{"formula": "MoTi2S4", "sg": "C2/m", "xc": "r2SCAN meta-GGA", "largest spin moment within a sphere [μB]": 1.31}
{"formula": "Rh2Mn3Se8", "sg": "C2/m", "xc": "r2SCAN meta-GGA", "largest spin moment within a sphere [μB]": 4.32}
{"formula": "CoCrO3", "sg": "R-3", "xc": "r2SCAN+U", "largest spin moment within a sphere [μB]": 2.36}
{"formula": "TaMnO5", "sg": "Pnma", "xc": "r2SCAN+U", "largest spin moment within a sphere [μB]": 1.44, "best other order less best altermagnet [meV per magnetic atom]": -9.5}
{"formula": "InMn4Hf", "sg": "F-43m", "xc": "r2SCAN meta-GGA", "largest spin moment within a sphere [μB]": 3.27, "best other order less best altermagnet [meV per magnetic atom]": -127}
{"formula": "MnGdGe2O7", "sg": "Cmme", "xc": "r2SCAN+U", "largest spin moment within a sphere [μB]": 6.89, "mean spin splitting in the top 1 eV of filled states [eV]": 0.031, "mean spin splitting in the bottom 1 eV of empty states [eV]": 0.017}
{"formula": "Pt3VLa2Si4", "sg": "P-4m2", "xc": "r2SCAN meta-GGA", "largest spin moment within a sphere [μB]": 1.93}
{"formula": "CrW2V3", "sg": "Cmmm", "xc": "r2SCAN meta-GGA", "largest spin moment within a sphere [μB]": 1.80}
{"formula": "BaF3", "sg": "Pmmn", "xc": "r2SCAN meta-GGA", "largest spin moment within a sphere [μB]": 0.46}
{"formula": "GeVTe3", "sg": "P-1", "xc": "r2SCAN+rVV10", "largest spin moment within a sphere [μB]": 1.99}
{"formula": "FeCu2Se4", "sg": "Imma", "xc": "r2SCAN meta-GGA", "largest spin moment within a sphere [μB]": 3.12, "mean spin splitting in the top 1 eV of filled states [eV]": 0.063, "mean spin splitting in the bottom 1 eV of empty states [eV]": 0.051, "best other order less best altermagnet [meV per magnetic atom]": 15}
{"formula": "Ruddlesden–Popper V2Sr3O7", "xc": "r2SCAN+U", "largest spin moment within a sphere [μB]": 0.75}
{"formula": "PuHgCs2Br6", "sg": "Pmmn", "xc": "r2SCAN+U", "largest spin moment within a sphere [μB]": 4.11}
{"formula": "silver chromium disulfide", "sg": "R-3m", "xc": "r2SCAN meta-GGA", "largest spin moment within a sphere [μB]": 2.75, "experiment": "AgCrS2 (R3m): ordered moment 2.66 μB (for Cr, at 1.5 K, by neutron diffraction, on a powder)"}
{"formula": "EuAuIn", "sg": "Pnma", "xc": "r2SCAN meta-GGA", "largest spin moment within a sphere [μB]": 6.84, "best other order less best altermagnet [meV per magnetic atom]": -11}
{"formula": "SrCo2Si", "sg": "R-3m", "xc": "r2SCAN meta-GGA", "largest spin moment within a sphere [μB]": 1.69}
{"formula": "Ba3CeFe2O8", "sg": "P-3m1", "xc": "r2SCAN+U", "largest spin moment within a sphere [μB]": 3.62}
{"formula": "ZnTi", "sg": "Pmma", "xc": "r2SCAN meta-GGA", "largest spin moment within a sphere [μB]": 0.92}
{"formula": "hodgkinsonite (Zn2MnSiO6H2)", "xc": "r2SCAN+U", "largest spin moment within a sphere [μB]": 4.27, "mean spin splitting in the top 1 eV of filled states [eV]": 0.016, "mean spin splitting in the bottom 1 eV of empty states [eV]": 0.009, "best other order less best altermagnet [meV per magnetic atom]": 0.0}
{"formula": "Ce2SiI2", "sg": "P-3m1", "xc": "r2SCAN+rVV10", "largest spin moment within a sphere [μB]": 0.98}
{"formula": "Mn2Ba3O6", "sg": "I4/mmm", "xc": "r2SCAN+U", "largest spin moment within a sphere [μB]": 3.37}
{"formula": "ZnPd4Mn", "sg": "C2/m", "xc": "r2SCAN meta-GGA", "largest spin moment within a sphere [μB]": 4.08}
{"formula": "Hf2MnZn6", "sg": "P-3m1", "xc": "r2SCAN meta-GGA", "largest spin moment within a sphere [μB]": 3.47}
{"formula": "In4La5Ca", "sg": "P4/mmm", "xc": "r2SCAN meta-GGA", "largest spin moment within a sphere [μB]": 0.34}